Crystal; Space group; System; measured; Theory; Longitudinal speed of sound in a polycrystal [km/s]; Transverse speed of sound in a polycrystal [km/s]; Elastic Debye temperature [K]
AlTi2Mo; Fm-3m; -; -; PET-OMat-S (machine-learned potential); 6.081; 2.867; 381.0
MgS (magnesium monosulfide); Fm-3m; at the lattice parameters of MgSe; -; PET-OMat-S (machine-learned potential); 5.900; 3.653; 435.5
cubic strontium tin oxide; Pm-3m; -; -; MACE-MPA-0 (machine-learned potential); 6.456; 3.748; 515.3
zinc blende ZnS; F-43m; -; longitudinal speed of sound = 5.38 km/s (sphalerite, isotropic polycrystal average), transverse speed of sound = 2.78 km/s (from the shear modulus and density), Debye temperature = 315 K (cubic, 300 K); PET-OMat-S (machine-learned potential); 5.341; 2.896; 353.2